Calculated properties

At the r²SCAN level, ordered AlAs<sub>0.5</sub>P<sub>0.5</sub> (112) (space group #115) shows a surface energy of 0.9 J/m2. According to r²SCAN, LiFeGe (space group P21/m) has a shear modulus of elasticity of 40 GPa and an elastic modulus of 98 GPa. At the r²SCAN level, Al<sub>2</sub>V<sub>2</sub>O<sub>7</sub> (space group #2) shows a bulk elastic modulus of 216 GPa. At the r2SCAN+U level, Mn<sub>2</sub>SiO<sub>4</sub> (manganese orthosilicate) (space group #122) shows a cell volume per atom of 12 Å3/atom. When Mn2SiO4 (Pnma) is measured, the volume is 11.62 Å³/atom (diffraction). According to r2SCAN+D4, Hg<sub>3</sub>Sb<sub>2</sub>Se<sub>3</sub> (space group #160) has a formation energy from the elements of -0.2 eV/atom. According to r²SCAN, the (001) surface of Cr3ZnN (space group P-4m2) has a surface energy of 1.7 J/m2. At the GGA-PBEsol level, Co2Ni2PdAs (space group Cmcm) (remark: the magnetic order is undecided) shows a largest atomic magnetic moment of 1.72 μB, a saturation magnetisation μ_0M_s of 0.62 T, a magnitude of the spin polarisation P at the Fermi energy of 54 % and an energy by which FM order is favored over the best competing order of 1 meV per magnetic atom. At the r2SCAN+U+rVV10 level, Bi<sub>2</sub>Ni<sub>2</sub>O<sub>5</sub> (space group #2) shows a ρ<sub>calc</sub> of 8.32 g cm⁻³ and a formation energy ΔE<sub>cp</sub> relative to the most competing phases of 54 meV per atom. At the r2SCAN+rVV10 level, Bi2WO7 (space group Pca21) shows a total magnetic moment per atom of 0.0 μB per atom. At the r²SCAN level, Ti<sub>9</sub>PbSi<sub>2</sub>C<sub>6</sub> (space group #160) shows a ρ<sub>calc</sub> of 5.62 g cm⁻³, a cohesive energy of 6.43 eV/atom and a total density of states (TDOS) at E<sub>F</sub> of 0.332 per eV per atom. According to r2SCAN+rVV10, Sc2VTe5 (space group P-3m1) has a formation energy from the elements of -1.0 eV/atom. At the r²SCAN level, BaLaO<sub>2</sub> (space group #164) (remark: the magnetic order is undecided) shows a largest atomic magnetic moment of 0.10 μB, a saturation magnetisation μ_0M_s of 0.00 T and a magnitude of the spin polarisation P at the Fermi energy of 2 %. At the r²SCAN level, Mn<sub>2</sub>Ru<sub>2</sub>Al (105) (space group #139) shows a vacuum work function of 4.7 eV. According to r²SCAN, CaZn<sub>2</sub>CoTe<sub>4</sub> (space group #8) has a cell volume per atom of 27 Å3/atom. At the PBEsol+DMFT at 600 K with a fixed double counting level, Nb<sub>4</sub>Ga<sub>2</sub>C (space group #227) shows a spectral weight on magnetic ions normalised to the total at the poorer edge of the DMFT energy gap, assigned 0 if there is no gap or a broad band sets it of 0.00 %. At the r²SCAN level, Mn2CoZn (space group Imm2) (remark: the magnetic order is undecided) shows a total magnetic moment per atom of 0.0 μB per atom. At the SCAN level, Li9Be2As2O2Cl3 (space group I4/mmm) shows a bulk elastic modulus of 49 GPa. According to HSE, Cs<sub>4</sub>SnGe<sub>8</sub> (space group #1) has a calculated direct band gap of 2.13 eV and a calculated band-gap energy (incl. SOC) of 2.09 eV. According to r2SCAN+rVV10, RhSiSb (space group C2/m) has a formation energy from the elements of -0.5 eV/atom. At the r²SCAN level, BaTa<sub>3</sub>Zn<sub>5</sub> (space group #164) shows a cell volume per atom of 21 Å3/atom. According to r²SCAN, V<sub>11</sub>Mn<sub>8</sub>Al<sub>5</sub> (space group #123) has a total magnetic moment per atom of 0.5 μB per atom. According to HSE, CrVO(PO<sub>4</sub>) (space group #15) has a calculated direct band gap of 2.04 eV. At the r2SCAN+U level, ZnCrO<sub>3</sub> (space group #2) shows a ρ<sub>calc</sub> of 5.51 g cm⁻³ and a formation energy ΔE<sub>cp</sub> relative to the most competing phases of 81 meV per atom. At the r²SCAN level, CaNiSnN<sub>2</sub> (space group #12) shows a formation energy from the elements of -0.3 eV/atom.